Computed values

compound; space group; system; functional; remark; result; experiment
RhSr2SbO6; P2_1/c; substitutional W impurity at the Sb site (W_Sb); r2SCAN with HSE06 band edges; further charges may be stable; "transition level above valence band (+1/0) 1.93 eV; transition level below conduction band (+1/0) 0.10 eV"; -
single-layer bismuth telluride/niobium (100); -; -; r2SCAN+rVV10 with HSE06 band edges; "the sheet didn't stay whole; this method failed a lab check: a barrier's change between two contacts, against spectra"; "electron barrier -0.599 eV; hole barrier 1.036 eV"; -
Cs2CuICl6; I4/mmm; -; r2SCAN+rVV10 shifted to the HSE06 gap; -; refractive index at 589 nm 0.90; -
RuZnLaRaO6; Cm; -; r2SCAN + SOC; -; "orbital moments (spins along [0.11 1 0.46], Ru) -0.007 μB; orbital moments (spins along [0.51 −0.28 1], Ru) -0.007 μB"; -
Pt2MnAl; I4/mmm; -; r2SCAN meta-GGA; -; "field gradient Vzz (Pt) -10.7 ×10²¹ V/m²; field gradient's asymmetry (Pt) 0.23"; -
Ir2MgO6; P4_2/mnm; -; r2SCAN meta-GGA; -; sizes of spin moments (with spin-orbit coupling, Ir) 0.20 μB; -
MoWPuNaO8; I-4; -; r2SCAN meta-GGA; -; "site moments (Pu) 4.43 μB; site moments (Mo) 0.03 μB"; -
HfMg14Sb; Amm2; -; r2SCAN meta-GGA; -; electrons outside the atoms per formula unit 0.58; -
Al2GeO4F2; Pnma; Cr on Al's site, in the growth that favours it most; r2SCAN with HSE06 band edges; further charges may be stable; formation energy with Fermi level at valence band top (charge 0) 0.10 eV; -
Sc2Cu2Sr3O5S2; I4/mmm; structure relaxed at the r²SCAN level; G0W0 and the Bethe-Salpeter equation, for the lowest exciton, which may be dark or indirect; -; theoretical optical gap 3.03 eV; band gap 3.1 eV
AgAsSe2; R-3m; structure relaxed at the r²SCAN level; evGW0; -; theoretical least direct gap 1.13 eV; AgAsSe2 (rocksalt (B1), Fm-3m): band gap 0.9 eV
tin(IV) iodate; P-1; substitutional Al impurity at the Sn site (Al_Sn), host decomposition products as atomic reservoirs; r2SCAN+rVV10 with HSE06 band edges; -; formation energy with Fermi level in mid gap 0.26 eV; -
HgRbCs2Cl5; Cmc2_1; -; r2SCAN+rVV10; -; "quadrupole coupling size (Hg) 93.9 MHz; highest NQR line (Hg) 47.6 MHz"; -
AuPd8Se2; Cm; 197Au Mössbauer spectrum; r2SCAN meta-GGA; -; "quadrupole splitting (Au) 1.14 mm/s; field gradient Vzz (Au) 10.7 ×10²¹ V/m²; field gradient's asymmetry (Au) 0.21"; -
MnMgP4O12; C2/c; at a temperature of 300 K; r2SCAN+U; -; "median free path (heat carriers) 8.6 nm; median lifetime (heat carriers) 3.1 ps"; -
CuAg2Rb3Cl8; C2/m; -; r2SCAN+rVV10; -; volume 27.6 Å³/atom; -
a-TiO1.71N0.19/gallium nitride interface; -; -; r2SCAN with hybrid band edges; "a learned potential made the glass; this method failed a lab check: barrier for electrons"; electron barrier 0.563 eV; -
IrBi6O12; R-3; 193Ir Mössbauer spectrum; r2SCAN meta-GGA; -; "quadrupole splitting (Ir) 0.69 mm/s; field gradient Vzz (Ir) 4.50 ×10²¹ V/m²; field gradient's asymmetry (Ir) 0.00"; -
YZrIn2; Pmmm; -; r2SCAN meta-GGA; -; Curie Weiss temperature 222 K; -
SnPtCa; Pnma; -; r2SCAN meta-GGA; -; "field gradient Vzz (Pt) 19.0 ×10²¹ V/m²; field gradient's asymmetry (Pt) 0.36"; -
V4AlS8; F-43m; -; r2SCAN0; -; energy of formation -1.48 eV/atom; -
Mn2CaAsO4; C2; -; r2SCAN+U; -; "field gradient Vzz (Ca) -2.40 ×10²¹ V/m²; field gradient's asymmetry (Ca) 0.99; quadrupole coupling size (Ca) 2.37 MHz; highest NQR line (Ca) 0.454 MHz; field gradient Vzz (As) -24.5 ×10²¹ V/m²; field gradient's asymmetry (As) 0.56"; -
Ba2BN2F; Pnma; K on Ba's site, site 4c at 0.18 0.25 0.51, in the growth that favours it most; r2SCAN with HSE06 band edges; further charges may be stable; formation energy with Fermi level in mid gap 0.87 eV; -
stannite-type copper cadmium tin selenide; -; substitutional Sb impurity at the Sn site (Sb_Sn); HSE06 hybrid DFT; -; "transition level above valence band (+1/0) 0.53 eV; transition level below conduction band (+1/0) 0.08 eV"; -